Crystal  Space group  Functional  Remark  Calculated bandgap energy [eV]  lab value
NaPaO3  #62  r2SCAN  -  3.51  -
Ga2SiSe  Pna21  HSE06  -  1.49  -
silicon phosphide  #194  HSE06  -  1.58  SiP (Cmc21): band gap 1.71 eV
Tm2ZrNi2  C2/m  r2SCAN  4f levels left out  0.00  -
yttrium pyrogermanate  #12  G0W0 with spin-orbit coupling  -  6.79  -
rhodium vanadate  #4  r²SCANh  -  1.32  -
Sr5Al5Ge  #187  r²SCAN+rVV10  -  0.00  -
NiPtP4  #14  HSE06  -  0.27  -
SrGe4O9  #150  HSE06  -  5.22  -
Ti3Zn2O  #213  r2SCAN  -  0.00  -
ScVO4  P2/c  HSE06  -  3.38  ScVO4 (I41/amd): optical gap 3.49 eV (77 K, lowest band of the luminescence excitation spectrum)
Ti8VB18  #166  r2SCAN  -  0.00  -
Ba2Ge5N8  Pmn21  HSE06  -  3.45  -
Sr2Ca2Ge2S3  #166  HSE06  -  0.88  -
Te2Se  P63mc  G0W0 with spin-orbit coupling  -  0.36  -
Ba2MgO2F2  I4/mmm  HSE06  -  4.88  -
AgCu2Ga3O6  C2/m  HSE06  -  2.24  -
Ag2HgGeSe3S  #8  HSE06+D3  -  0.85  -
Ti3B8O6N8  #4  HSE06  -  3.02  -
Na2Li2Sr2CaSi2N6  #8  HSE06  -  3.24  -
WMoS4  P-6m2  HSE06  -  1.44  WMoS4 (alloy, P63/mmc): band gap 1.4 eV (photoluminescence at ambient conditions)
Cs2InGaTeS3  C2/c  HSE06  -  3.17  -
KMgAl3N4  #2  HSE06  -  4.53  -
ZnBe3Te4  #215  G0W0 with spin-orbit coupling  -  2.88  -